Computed values

[DFT (PBEsol)] hafnium zirconate (HfZrO4) [Cmmm, orthorhombic], (100) facet, 6.8 Å film: surface energy per unit area = 0.87 J/m²
[DFT (PBEsol)] ZrHf2C3 [P2/m, monoclinic]: density = 10.82 g/cm3, average nearest-neighbor distance ⟨d_NN⟩ = 2.309 Å, lattice parameter a = 5.668 Å, cell length b = 3.272 Å, c = 8.013 Å, lattice angle β of the conventional cell = 90.02 °
[DFT (PBE)] zinc metasilicate (ZnSiO3) [C2/m, monoclinic]: G_Hill = 53.43 GPa, Young's modulus E in the Hill approximation = 137.8 GPa, max. Γ phonon freq. (computed cell) = 844.9 1/cm, ν (Hill average) = 0.289, longitudinal wave velocity of the polycrystalline aggregate = 6.392 km s⁻¹, polycrystalline shear wave velocity = 3.482 km s⁻¹
[DFT (r2SCAN)] (11-20)-oriented β-potassium bismuth disulfide surface, 8.3 Å film: surface energy per unit area = 0.32 J/m²
[DFT (PBEsol)] fluorite-type platinum dialuminide [Fm-3m, cubic], silicon substituting for aluminum, 1 in 16: substitution energy = 0.29 eV
[RPBE] Na2CuO2 [Immm], (010) surface, 4.5 Å film: net magnetic moment μ = 0.00 Bohr magnetons per atom
[PET-OMat-S+D3(BJ) (machine-learned potential)] SnZrS2Se2 [P3m1, trigonal], arsenic substituting for sulfur (next to 3 Sn), 1 in 8: substitution energy = 1.67 eV
[DFT (r2SCAN)] Al5Ga2InN8 [P-42m, tetragonal], mercury substituting for aluminum (site 2 of 2), 1 in 10 (remark: doubtful: it includes the strain energy of another functional's geometry): substitution energy = 7.60 eV
[vdW-DF-cx] hexagonal molybdenum(IV) telluride, tungsten substituting for molybdenum, under +2% of biaxial strain in the (0001) plane, 1 in 8 (remark: doubtful: it includes the strain energy of another functional's geometry): substitution energy = 0.69 eV
[DFT (PBEsol)] AgAl [P-6m2], (11-20) surface, 7.3 Å film: average nearest-neighbor distance ⟨d_NN⟩ = 2.682 Å, slab thickness d between the centres of the outermost atoms = 5.689 Å, shortest interatomic distance = 2.654 Å
[PBE+D3] CdI2-type tin(IV) selenide, sheet, 3 layers: energy of cleavage = 0.33 J/m²
[HSE06@PBE] CdZnSSe [P3m1], neutral Se vacancy (next to 4 Cd), 32-atom cell: calculated width of the largest electronic gap close to E_F = 1.823 eV, calculated energy gap between occupied and unoccupied states = 1.823 eV [measured: Cd0.5Zn0.5S0.5Se0.5 (wurtzite, P63mc): band gap = 2.45 eV (film, 300 K, optical transmission)]
[DFT (PBE)] (010)-oriented monoclinic hafnium dioxide surface [P21/c, monoclinic], 7.7 Å film: ionization potential (IP) = 3.50 eV
[HSE06@PBE] γ-gallium(II) selenide, sheet, 3 layers: calculated energy gap = 1.92 eV [measured: GaSe (R3m): band gap = 2.3 eV (film, doped, 3 layers, 77 K, Scanning tunnelling spectroscopy)]
[PET-OMat-S (machine-learned potential)] rhombohedral aluminium carbide: mean atomic volume = 11.7 A^3/atom [measured: volume = 11.42 Å³/atom (diffraction)]
[DFT (r2SCAN)] MnP-type NiSi [Pnma], (100) surface, 5.1 Å film (remark: doubtful: it includes the strain energy of another functional's geometry): surface energy per unit area = 2.29 J/m²
[DFT (PBE)] magnesia (MgO), (001) facet, 8.5 Å film: electron affinity = 1.71 eV [measured: MgO (Fm-3m): electron affinity = 1 eV]
[DFT (r2SCAN)] (010)-oriented Al2Sc3N5 surface [Immm, orthorhombic], 4.4 Å film (remark: doubtful: it includes the strain energy of another functional's geometry): surface energy per unit area = 1.21 J/m²
[HSE03] B6N3AsP2 [P31m, trigonal] (remark: doubtful: the step to a band edge, which was taken from another method's bands, may not hold here): calculated energy gap = 0.61 eV
[HSEsol] indium(II) selenide (InSe) [Pnnm, orthorhombic], (010) facet, 16.7 Å film: calculated energy gap = 0.00 eV [measured: bulk InSe (γ, R3m): band gap = 1.26 eV (single crystal, 300 K, direct)]
[DFT (PBEsol)] AlCuCo [F-43m, cubic], zinc substituting for aluminum, 12.5% Zn: density of states N(E) averaged over approximately E_F ± 0.4 eV = 1.158 states/eV per atom, near-E_F spin polarization = -53.18 %, total magnetization of the cell = 6.465 μ_B, largest on-site spin moment = 0.864 μ_B
[PBE+D3(BJ)] indium(II) telluride (InTe) [P63/mmc, hexagonal], lead substituting for indium, 1 in 16: lattice parameter a = 4.326 Å, c = 17.72 Å, average distance from the impurity site to the 4 nearest atoms = 3.004 Å, relative change in volume per atom = 0.635 %
[DFT (r2SCAN)] rutile ferrous fluoride: largest on-site spin moment = 3.683 μ_B [measured: ordered moment = 4 μB (for Fe, 23 K)]
[DFT (PBE)] Ni3AlBe2 [P-3m1, trigonal]: mean atomic volume = 10.1 A^3/atom
[DFT (LDA)] Ga4Te2SeS [P3m1, trigonal], silicon substituting for gallium (site 1 of 4), 1 in 16: calculated width of the largest electronic gap close to E_F = 0.289 eV, calculated energy gap between occupied and unoccupied states = 0.000 eV
[DFT (PBE)] Ti4GeSi7 [C2, monoclinic], aluminum substituting for silicon (site 4 of 5), 14.3% Al: density of states N(E) averaged over approximately E_F ± 0.4 eV = 0.455 states/eV per atom
[DFT (PBEsol)] Ga2In3Al3P6As2 [P1, triclinic]: electron effective mass m* = 0.15 m0
[DFT (r2SCAN)] SnHf4GeSi2O16 [P-4m2, tetragonal], neutral oxygen interstitial, 24-atom cell, from the pure elements (remark: doubtful: it includes the strain energy of another functional's geometry): formation enthalpy = 1.71 eV
[DFT (PBE)] elemental silicon (Si), (111) facet, 12.6 Å film, hydrogen-capped: calculated lowest direct bandgap = 1.657 eV [measured: bulk Si (Fd-3m): smallest direct gap = 3.4 eV (300 K)]
[r2SCAN+D3(BJ)-ATM] WNbTaSe5S [Cm, monoclinic] (remark: doubtful: it includes the strain energy of another functional's geometry): alloy formation enthalpy from the Cm parent compounds TaNbWS6 and TaNbWSe6 = -5.870 meV/atom
[EAM (force field)] Fe4Ni [I4/mmm], (001) surface, 21.3 Å film: surface energy per unit area = 1.73 J/m²
[hybrid DFT (HSE06)] (11-20)-oriented CuPt-ordered In2AsSb surface, 6.7 Å film: electron affinity = 4.33 eV